First-principles data

Q: What does PET-OMAD-S (machine-learned potential) give for Ta2NbIr (space group Fm-3m, No. 225)?
A: The atomic volume is 16 Å³/atom.

Task: estimate the r2SCAN+rVV10 result for Li3AgMg2C4O12 (space group P1, No. 1).
Answer: computed band gap 3.5 eV

Task: estimate the DFT-r2SCAN result for a cubic K2SiF6(110) slab (slab thickness = 11.4 Å).
Answer: surface energy 0.2 J m⁻²

Q: What does DFT-PBE give for a PtAl(110) slab (space group P4/mmm, No. 123) (slab thickness = 11.4 Å)?
A: The electron work function is 4.7 eV.

Task: estimate the DFT-PBEsol result for a neutral Al-site vacancy in LaAlO3 (space group Imma, No. 74) (40-atom host supercell).
Answer: mean outward relaxation of the nearest neighbours around the defect 0.105 Å and largest host-atom relaxation distance 0.154 Å

Task: estimate the DFT-r2SCAN result for a Co2GaAs(001) slab (space group P2_1, No. 4) (slab thickness = 9.4 Å).
Answer: electron work function 4.5 eV

Task: estimate the DFT (LDA) result for a substitutional Co impurity at the Si site in ordered Si0.5Ge0.5 (space group Pmma, No. 51) (in-plane biaxial strain of -1.2%, (100) orientation (pseudocubic {110}), 1-in-16 substitution) (remark: doubtful).
Answer: cell spin magnetic moment 0.399 Bohr magnetons and maximum local spin moment 0.170 Bohr magnetons

Task: estimate the LAK result for a neutral native Ti interstitial in TiSiC2 (space group R3m, No. 160) (28-atom host supercell).
Answer: computed largest spacing between adjacent energy levels near the Fermi level 0.620 eV and computed energy of the lowest unoccupied state relative to the highest occupied state 0.000 eV

Q: What does r2SCAN+D3(BJ)-ATM give for α-LiGaO2 (space group R-3m)?
A: The atomic volume is 9 Å³/atom.
Experiment gives LiGaO2 (Pna21) a volume of 10.75 Å³/atom (diffraction).

Task: estimate the HSEsol result for an ordered HgSe0.5Te0.5(11-20) slab (space group P3m1, No. 156) (slab thickness = 8.8 Å).
Answer: IP 5.7 eV

Task: estimate the DFT-PBEsol result for K2Ag2SiGeO6 (space group C2).
Answer: heat of formation -1.6 eV atom⁻¹

Task: estimate the AM05 result for InGaAl2O6 (space group Cm).
Answer: electron band mass 0.28 m_e

Task: estimate the DFT-r2SCAN result for a SrCaSi(010) slab (space group Pnma, No. 62) (slab thickness = 4.9 Å).
Answer: electron work function 2.0 eV

Q: What does vdW-DF give for the (11-20) surface of InGaZnO4 (space group R3m) (6.6 Å film)?
A: The IP is 6.5 eV.

Q: What does HSE06@PBE give for a neutral native O interstitial in Rh2O3(III)-type In2O3 (40-atom host supercell)?
A: The computed largest spacing between adjacent energy levels near the Fermi level is 2.256 eV and the computed energy of the lowest unoccupied state relative to the highest occupied state is 2.256 eV.
In experiments on undoped In2O3 (Ia-3), the band gap is 2.8 eV (indirect).

Q: What does DFT-PBE give for TiNiGe (space group Pnma)?
A: The atomic volume is 14 Å³/atom.

Q: What does vdW-DF2 give for a two-dimensional (2D) nanosheet of ScSnSbTe4 (space group R3m, No. 160) (1 monolayer) (remark: doubtful: it includes the strain energy of another functional's geometry)?
A: The heat of formation is -0.4 eV atom⁻¹.

Q: What does DFT-PBE give for a neutral Ge-site vacancy (site 2 of 2) in ordered Ge1.5Si1.5N4 (space group C2, No. 5) (28-atom host supercell)?
A: The computed largest spacing between adjacent energy levels near the Fermi level is 2.323 eV and the computed energy of the lowest unoccupied state relative to the highest occupied state is 0.000 eV.

Task: estimate the MACE-MPA-0 (machine-learned potential) result for the (11-20) surface of PtCu2 (space group P-3m1) (4.0 Å film).
Answer: surface energy 1.7 J m⁻²

Q: What does DFT-PBEsol give for a neutral Sb vacancy (next to 4 Al) in InAl2Sb2As (space group P3m1) (24-atom cell)?
A: The computed energy of the lowest unoccupied state relative to the highest occupied state is 0.000 eV.

Q: What does DFT-HSE06 give for a Fe2O3(10-11) slab (space group R-3c, No. 167) (slab thickness = 5.8 Å)?
A: The maximum local spin moment is 2.484 Bohr magnetons.

Q: What does DFT-PBE give for a neutral Ge vacancy (site 1 of 5) in Sn2Ge5Si5 (space group P3m1) (36-atom cell, from the pure elements)?
A: The defect formation energy is 2.9 eV.

Q: What does HSE03 give for an ordered Cd0.5Hg0.5S0.5Se0.5(11-20) slab (space group R3m, No. 160) (slab thickness = 6.4 Å)?
A: The computed band gap is 1.8 eV.

Q: What does DFT-PBE give for a neutral O-site vacancy in Bi2O2Se (space group I4/mmm, No. 139) (25-atom supercell, referenced to the pure elements)?
A: The defect formation energy is 3.2 eV.